Calculated properties

We ran r²SCAN+D3(BJ) on AuI in Cmme and found that its cell parameter a is 5.812 Å, its lattice constant b is 6.229 Å and its lattice parameter c is 7.202 Å.

We ran r²SCAN on Sb_Cd (site 1 of 2) in ordered Cd₀.₇₅Zn₀.₂₅Te in I4̄2m, tetragonal (sublattice concentration 1/12) and found that its cell parameter a is 6.555 Å, its lattice parameter c is 12.67 Å, its ⟨d⟩ from the doped site to its 4 NNs is 3.037 Å and its relative variation of the volume per atom is 1.719 %.

When RhCoCu₂Al₆ in P3m1, trigonal is calculated with PBEsol, the cell parameter a is 4.062 Å and the lattice parameter c is 10.07 Å.

We ran r²SCAN on Fe_In in CuAu-ordered CuInS₂ in P4̄m2, tetragonal (sublattice concentration 1/8) and found that its cell parameter a is 3.906 Å, its lattice parameter c is 5.459 Å, its ⟨d⟩ from the doped site to its 4 NNs is 2.309 Å and its relative variation of the volume per atom is -1.858 %.

We ran r²SCAN on Y2BiTe in R-3m and found that its cell parameter a is 4.426 Å and its lattice parameter c is 21.57 Å.

We ran r²SCAN on La₂Cu₃Al in P6₃/mmc, hexagonal and found that its cell parameter a is 5.640 Å and its lattice parameter c is 8.444 Å.

We ran PBEsol on CsAgTeS3 in P21/c and found that its cell parameter a is 7.789 Å, its lattice constant b is 10.70 Å, its lattice parameter c is 8.470 Å, its theoretical density is 4.540 g/cm^3, its mean nearest-neighbour (NN) spacing is 2.594 Å and its conventional-cell β is 105.7 degrees. Experimentally, CsAgTeS3 (P21/c) has a = 7.832, b = 10.803, c = 8.668 Å (on the paper's own axes).

When H_N in Ti₂InN MAX phase (sublattice concentration 1/8) is calculated with r²SCAN, the cell parameter a is 3.096 Å, the lattice parameter c is 13.93 Å, the ⟨d⟩ from the doped site to its 6 NNs is 2.121 Å and the relative variation of the volume per atom is 0.717 %.

When Si substituting for In in YInO3 in P63cm (1 in 6) is calculated with r²SCAN, the cell parameter a is 6.226 Å, the lattice parameter c is 12.18 Å, the ⟨d⟩ from the doped site to its 5 NNs is 1.771 Å and the relative variation of the volume per atom is -2.746 %.

When La substituting for Ba (site 2 of 2) in 9R-BaRuO3 in R-3m (1 in 6) is calculated with r²SCAN, the cell parameter a is 5.730 Å, the lattice parameter c is 21.51 Å, the ⟨d⟩ from the doped site to its 12 NNs is 2.878 Å and the relative variation of the volume per atom is -0.965 %.

When ordered HfS₁.₄Se₀.₆ in Cm, monoclinic is calculated with r²SCAN+D3(BJ), the cell parameter a is 22.41 Å, the lattice constant b is 3.667 Å, the lattice parameter c is 8.779 Å, the theoretical density is 6.435 g/cm^3, the mean nearest-neighbour (NN) spacing is 2.562 Å and the conventional-cell β is 104.4 degrees.

When Ga3B3NAs5 in P2 is calculated with r²SCAN, the cell parameter a is 5.007 Å, the lattice constant b is 5.197 Å and the lattice parameter c is 7.770 Å.

When Hf substituting for Nb in C15 NbCr2 in Fd-3m (1 in 8) is calculated with r²SCAN, the cell parameter a is 6.930 Å, the ⟨d⟩ from the doped site to its 16 NNs is 2.913 Å and the relative variation of the volume per atom is 0.734 %.

When BeSnPAs in Cc is calculated with r²SCAN, the cell parameter a is 7.793 Å, the lattice constant b is 7.794 Å and the lattice parameter c is 6.754 Å.

We ran r²SCAN on MgCo₄Ga₃ in R3̄m, rhombohedral and found that its cell parameter a is 4.054 Å and its lattice parameter c is 19.86 Å.

When C_P in Ga₃Al₃N₄P₂ in P4̄m2, tetragonal (sublattice concentration 1/8) is calculated with r²SCAN, the cell parameter a is 3.361 Å, the lattice parameter c is 14.04 Å, the ⟨d⟩ from the doped site to its 4 NNs is 1.942 Å and the relative variation of the volume per atom is -2.320 %.

When Ag₃Al in C2/c, monoclinic is calculated with r²SCAN, the cell parameter a is 9.974 Å, the lattice constant b is 5.671 Å and the lattice parameter c is 5.085 Å.

When Si substituting for Cu in B2 PdCu in Pm-3m (1 in 16) is calculated with r²SCAN, the cell parameter a is 2.977 Å, the ⟨d⟩ from the doped site to its 8 NNs is 2.495 Å and the relative variation of the volume per atom is -0.224 %.

We ran r²SCAN on Bi substituting for Sn in GeSi5C5Sn in Pm (1 in 4) and found that its cell parameter a is 5.815 Å, its lattice constant b is 3.279 Å, its lattice parameter c is 8.022 Å, its ⟨d⟩ from the doped site to its 4 NNs is 2.292 Å and its relative variation of the volume per atom is 0.673 %.

We ran r²SCAN+D3(BJ) on S_Se (next to 2 Pt and 1 Sn) in SnPtSe₄ in C2/m, monoclinic (sublattice concentration 1/24) and found that its cell parameter a is 11.78 Å, its lattice constant b is 3.766 Å, its lattice parameter c is 6.494 Å, its ⟨d⟩ from the doped site to its 3 NNs is 2.474 Å and its relative variation of the volume per atom is -0.441 %.

When NbCu₄ in I4/m, tetragonal is calculated with r²SCAN, the cell parameter a is 5.683 Å, the lattice parameter c is 3.973 Å, the theoretical density is 8.985 g/cm^3, the mean nearest-neighbour (NN) spacing is 2.474 Å and the mean Nb–neighbor distance (12 nearest neighbors) is 2.653 Å.

When Se substituting for O in Sr2Bi2O2S3 in C2/m (1 in 6) is calculated with HSE06, the cell parameter a is 13.22 Å, the lattice constant b is 3.987 Å, the lattice parameter c is 10.48 Å, the ⟨d_NN⟩ at the dopant site is 2.577 Å and the relative variation of the volume per atom is 7.976 %.

When AcZnAsO in P4/nmm, tetragonal is calculated with HSE06, the cell parameter a is 4.182 Å, the lattice parameter c is 9.344 Å, the theoretical density is 7.789 g/cm^3, the mean nearest-neighbour (NN) spacing is 2.519 Å and the shortest interatomic distance is 2.454 Å.

We ran HSE06 on Pt_Li in LiSr₂SiO₄F in P2₁/m, monoclinic (sublattice concentration 1/4) and found that its cell parameter a is 6.747 Å, its lattice constant b is 5.480 Å, its lattice parameter c is 7.105 Å, its ⟨d⟩ from the doped site to its 5 NNs is 2.422 Å and its relative variation of the volume per atom is 6.680 %.

We ran HSE06 on CsZnInP2 in C2/m and found that its cell parameter a is 13.60 Å, its lattice constant b is 4.209 Å, its lattice parameter c is 10.12 Å, its theoretical density is 4.347 g/cm^3, its mean nearest-neighbour (NN) spacing is 2.720 Å and its conventional-cell β is 98.50 degrees.

We ran r²SCAN on Sn substituting for In in Sc2InSe in R-3m (1 in 7) and found that its cell parameter a is 3.710 Å, its lattice parameter c is 22.57 Å, its ⟨d⟩ from the doped site to its 6 NNs is 2.980 Å and its relative variation of the volume per atom is 0.066 %.

When CaMgCu in P2₁/c, monoclinic is calculated with r²SCAN, the cell parameter a is 6.526 Å, the lattice constant b is 5.710 Å and the lattice parameter c is 7.922 Å.

We ran r²SCAN on SrLaZn₂Si₂ in P3̄m1, trigonal and found that its cell parameter a is 4.235 Å, its lattice parameter c is 8.954 Å, its theoretical density is 4.936 g/cm^3, its mean nearest-neighbour (NN) spacing is 2.731 Å and its shortest interatomic distance is 2.445 Å.

We ran r²SCAN on In_Hg (site 2 of 2) in CuHg₂AlS₄ in I4̄, tetragonal (sublattice concentration 1/10) and found that its cell parameter a is 5.660 Å, its lattice parameter c is 10.98 Å, its ⟨d⟩ from the doped site to its 4 NNs is 2.538 Å and its relative variation of the volume per atom is 0.824 %.

When W_Mo in V₂MoAl in P4₂/mmc, tetragonal (dopant: W, 12.5%) is calculated with r²SCAN, the cell parameter a is 4.785 Å, the lattice parameter c is 4.962 Å, the ⟨d⟩ from the doped site to its 14 NNs is 2.799 Å and the relative variation of the volume per atom is 0.081 %.

When ZrIrCu in Cmcm is calculated with r²SCAN, the cell parameter a is 4.193 Å, the lattice constant b is 9.189 Å, the lattice parameter c is 5.094 Å, the theoretical density is 11.74 g/cm^3, the mean nearest-neighbour (NN) spacing is 2.629 Å and the shortest interatomic distance is 2.547 Å.

We ran r²SCAN on ordered CdS₀.₄Se₀.₆ in Cm, monoclinic and found that its cell parameter a is 14.15 Å, its lattice constant b is 4.269 Å, its lattice parameter c is 10.46 Å, its theoretical density is 5.218 g/cm^3, its mean nearest-neighbour (NN) spacing is 2.591 Å and its conventional-cell β is 119.6 degrees.